Simulation summary

AgAlCu [F-43m, No. 216]
functional: LDA
remark: without LO-TO splitting
highest Γ-point phonon frequency: 253 cm-1

AgCu2Pt [I-4m2, No. 119]
functional: EAM (force field)
remark: without LO-TO splitting
highest Γ-point phonon frequency: 225 cm-1

hcp Zn [P63/mmc], at 8 GPa
functional: r²SCAN
remark: doubtful
mean magnitude of the group velocity on the Fermi surface: 15.23 10⁵ m/s

B2 MgAg [Pm-3m], at 5 GPa
functional: GGA-PBEsol
lattice parameter a: 3.219 Å
ρ: 6.582 g/cc
⟨d_NN⟩: 2.787 Å
shortest Ag–neighbor distance in the first coordination shell: 2.787 Å
longest Ag bond length in the first coordination shell: 2.787 Å
ΔV/V: -5.769 %
experimental value: MgAg (CsCl type (B2), Pm-3m) at ambient pressure: a = 3.287 Å; MgAg (beta', Pm-3m) at ambient pressure: density 6.089 g/cm³ (single crystal, 150 K)

LiBaSb [P63/mmc]
functional: MS2
atomic volume: 31.5 Å³/atom
experimental value: volume 31.22 Å³/atom (293 K, diffraction)

rock-salt titanium monocarbide [Fm-3m, No. 225]
functional: LDA
incompressibility: 284 GPa
experimental value: bulk modulus 241 GPa (single crystal, 298 K)

strontiofluorite (strontium difluoride), under 6 GPa
functional: GGA-PBEsol
lattice parameter a: 5.625 Å
ρ: 4.689 g/cc
⟨d_NN⟩: 2.436 Å
shortest F–neighbor distance in the first coordination shell: 2.436 Å
longest F bond length in the first coordination shell: 2.436 Å
ΔV/V: -6.754 %
experimental value: SrF2 (Fm-3m) at ambient pressure: a = 5.78 Å, density 4.24 g/cm³ (293 K)

fluorite-type lutetium dihydride
functional: vdW-DF-cx
minimum optical phonon frequency ω_min at the Γ point (imaginary modes negative): 1017 cm-1

rock-salt magnesium sulphide [Fm-3m, No. 225], biaxially strained by +2% in the (001) plane
functional: RPBE
electron band mass: 0.36 m0

Ge3W2 [I4/mmm, No. 139]
functional: LDA
atomic volume: 14.7 Å³/atom

zinc silicon nitride [P3m1, No. 156], biaxially strained by -2% in the (0001) plane
functional: HSE06@PBE
calculated bandgap energy: 2.38 eV

PtRuW2 [Pmm2, No. 25]
functional: r²SCAN
incompressibility: 322 GPa

calcium carbodiimide [R-3m, No. 166]
functional: PET-OMAD-S (machine-learned potential)
atomic volume: 14.3 Å³/atom
experimental value: volume 14.54 Å³/atom (diffraction)

delafossite copper(I) aluminate [R-3m, No. 166], under uniaxial strain of +1.5% in the [11-20] direction
functional: PET-OMAD-S (machine-learned potential)
atomic volume: 10.0 Å³/atom
experimental value: unstrained CuAlO2 (R-3m): volume 10.04 Å³/atom (diffraction)

table salt, under 2 GPa
functional: SCAN
m_h* (harmonic average over directions): 1.218 m0

tetragonal barium molybdate(VI), under 12 GPa
functional: HSE06@PBE
calculated bandgap energy: 5.72 eV
experimental value: BaMoO4 (scheelite, I41/a) at ambient pressure: optical gap 4.5 eV (powder, ball-milled 5 h at 500 rpm, crystallite size 24 nm, UV-Vis absorption)

L12 ZrIr3 [Pm-3m]
functional: GGA-PBEsol
formation energy: -0.74 eV per atom

In2N3Sc [P-3m1, No. 164]
functional: GGA-PBE
m_h* (harmonic average over directions): 0.421 m0

C2NbSi [P-4m2, No. 115]
functional: GGA-PBEsol
remark: without LO-TO splitting
highest Γ-point phonon frequency: 786 cm-1

Li [Im-3m]
functional: GGA-PBEsol
density of states N(E) averaged over approximately E_F ± 0.2 eV: 0.480 states/eV per atom
mean magnitude of the group velocity on the Fermi surface: 8.381 10⁵ m/s
shear modulus (VRH average): 4.32 GPa
aggregate Young's modulus Y (VRH): 11.72 GPa
elastic modulus C11: 14.68 GPa
elastic modulus C12: 13.18 GPa
experimental value: shear modulus 4.2 GPa (β (bcc, A2)), Young's modulus 11.7 GPa (bcc), C11 13.5 GPa (cubic, single crystal, 298 K, adiabatic), C12 11.44 GPa (bcc, single crystal, 298 K)

C3Ta2Zr [I4/mmm, No. 139]
functional: PET-OMAD-S (machine-learned potential)
incompressibility: 275 GPa

LiBPbO4 [I-4]
functional: WC
calculated bandgap energy: 1.42 eV

ordered Cd0.5Zn0.5Se [R3m, No. 160]
functional: GGA-PBE
atomic volume: 26.5 Å³/atom

C2NbW [P-6m2, No. 187], at the lattice parameters of TaNbC2
functional: GGA-PBEsol
ρλ figure of merit for basal-plane transport: 8.441 10⁻¹⁶ Ω m²
c-axis resistivity–mean free path product: 34.14 10⁻¹⁶ Ω m²